With PBE+D3(BJ), we obtain for a two-dimensional structure of monoclinic Hf3SSe3Te2 [Cm] (2-layer) a mean distance to the nearest neighbour of 2.659 Å, a height between the outermost atoms of 10.18 Å and a mean spacing of the layers of 6.374 Å.
Calculations on the point defect Ta_V in half-Heusler VCoSb (1 out of 8) with vdW-DF-cx (remark: doubtful: it includes the strain energy of another functional's geometry) yield a substitution energy of -0.15 eV.
Calculations on the (001) surface of rutile VO2 [P42/mnm] (5.4 Å film) with DFT (LDA) yield a work function of 5.33 eV. In the lab, VO2 (P21/c) shows a work function of 4.81 eV.
With LAK, we obtain for the (0001) surface of β-silicon nitride (4.4 Å thick film) an ionization potential of 6.00 eV.
With DFT-PBE, we obtain for a neutral Hf vacancy (site 1 of 2) in Hf3ZrO8 [Amm2] (24-atom cell, from the pure elements) (remark: doubtful: it includes the strain energy of another functional's geometry) a formation energy of 17.08 eV.
With DFT-PBEsol, we obtain for TaNbCN [Pmm2] a volume of 10.8 Å³ per atom.
Calculations on cubic Nb-W compound NbW3 [Fm-3m] with DFT-PBE yield a longitudinal speed of sound in a polycrystal of 5.149 km/s, a transverse speed of sound in a polycrystal of 2.719 km/s and an elastic Debye temperature of 355.6 K.
Calculations on the (11-20) surface of rhombohedral Ag-Cu-Al compound AgCuAl2 [R3m] (8.6 Å thick film) with SevenNet-0 (machine-learned potential) yield a surface energy of 0.90 J/m².
Calculations on Ta2NbC3 [P-3m1] with PET-OMat-S (machine-learned potential) yield an elastic constant C44 of 210.2 GPa.
With PBE0@PBE, we obtain for the (0001) surface of ε-indium sulphide (8.9 Å thick film) an ionization potential of 7.88 eV.
Calculations on a neutral Se vacancy in zinc-blende CdSe [F-43m] (32-atom cell, Se-rich) with DFT-PBEsol yield a formation energy of 2.97 eV.
Calculations on a two-dimensional structure of antimony nitride with SCAN yield an ionization potential of 5.06 eV.
With DFT (LDA), we obtain for the (10-10) surface of w-boron nitride (4.4 Å thick film) an electron affinity of 1.59 eV. Experimentally, BN (cubic, F-43m) has an electron affinity of -0.3 eV.
Calculations on the point defect F_O (site 1 of 2) in rhombohedral gallium aluminum oxide GaAlO3 [R32] (1 out of 24) with PBEsol+D3(BJ) yield a theoretical widest gap near the Fermi level of 3.579 eV and a theoretical gap between filled and empty levels of 0.000 eV. Measurements on GaAlO3 (alloy, R-3c) find a band gap of 6.45 eV (film, XPS energy-loss onset).
With DFT-PBEsol, we obtain for orthorhombic tin silicide Sn2Si [Imma] a density of states within about 0.4 eV of the Fermi level of 0.133 states/eV per atom.
With DFT (LDA), we obtain for rock-salt scandium arsenide a density of states within about 0.4 eV of the Fermi level of 0.156 states/eV per atom.
With DFT-PBE, we obtain for the (100) surface of Cu3Al [Pmmn] (8.5 Å film) a mean distance to the nearest neighbour of 2.577 Å, a distance between the film's outermost nuclei of 6.504 Å and a shortest distance between two atoms of 2.567 Å.
With DFT-PBE, we obtain for TaVN2 [Imm2] a formation energy of -1.16 eV per atom.
With optB86b-vdW, we obtain for the (110) surface of Ge2N2O [Cmc21] (19.7 Å film) a theoretical band gap of 2.20 eV.
With PW91, we obtain for the (11-20) surface of LaYO3 [P3m1] (5.7 Å film) an electron affinity of 0.60 eV.
Calculations on the (11-20) surface of InGaNAs [R3m] (7.4 Å film) with DFT-PBE yield an electron affinity of 4.38 eV.
Calculations on α-lithium nitride with r2SCAN+D3(BJ) yield a mean electron effective mass of 0.34 electron masses.
Calculations on the neutral point defect V_Ru in cubic ruthenium germanide RuGe [Pm-3m] (calculated in a cell of 32 atoms) with DFT-PBE yield a mean outward shift of the defect site's first shell of neighbours of -0.046 Å and a largest shift of a host atom of 0.046 Å.
Calculations on a two-dimensional structure of hexagonal indium gallium selenide InGaSe2 [P63mc] (4-layer) with DFT (LDA) yield a mean electron effective mass of 0.14 electron masses.
Calculations on the neutral point defect V_Se (site 7 of 7) in monoclinic W2Mo2Se7Te [Pm] (24-atom supercell, referenced to the pure elements) with PBE+D3(BJ) yield a formation energy of 3.28 eV.
Calculations on trigonal cadmium zinc oxide CdZn3O4 [P3m1] with HSE06@PBE yield a theoretical widest gap near the Fermi level of 1.799 eV and a theoretical gap between filled and empty levels of 1.799 eV. In experiments on CdZn3O4 (alloy, P63mc), the band gap is 2.46 eV (film, near-band-edge luminescence).
Calculations on the (100) surface of InAl2Sb3 [I-4m2] (4.4 Å film) with DFT-r2SCAN yield an electron affinity of 3.68 eV.
Calculations on the (010) surface of GaAl3As4 [Cm] (4.0 Å film) with DFT (LDA) yield a surface energy of 0.71 J/m².
Calculations on the (010) surface of monoclinic FeSbS [P21/c] (5.8 Å thick film) with SevenNet-l3i5 (machine-learned potential) yield a surface energy of 0.71 J/m².
Calculations on the point defect Ta_Ti (site 1 of 2) in rhombohedral magnesium cadmium titanium oxide MgCdTi2O6 [R3] (1 out of 8) with DFT-PBE (remark: doubtful: it includes the strain energy of another functional's geometry) yield a substitution energy of 1.49 eV.
Calculations on tetragonal Ta4SeS [P4mm] with optB88-vdW yield a density of states within about 0.4 eV of the Fermi level of 0.517 states/eV per atom.
Calculations on a neutral Al vacancy (3-fold site) in Sr5Al9 [R-3m] (28-atom cell, Sr-rich) with DFT-PBE yield a formation energy of 0.86 eV.